K4P3 (Cmcm): calculated and measured properties

Volume: calculated: r²SCAN+rVV10 29.26 Å³/atom; PET-MAD-S 1.6 (machine-learned potential) 29.82 Å³/atom; GGA-PBE 30.95 Å³/atom; PBE+D3(BJ) 28.74 Å³/atom; GGA-PBEsol 29.34 Å³/atom; PET-OMat-S (machine-learned potential) 30.88 Å³/atom; r²SCAN 30.01 Å³/atom | lab: 29.86 Å³/atom (diffraction)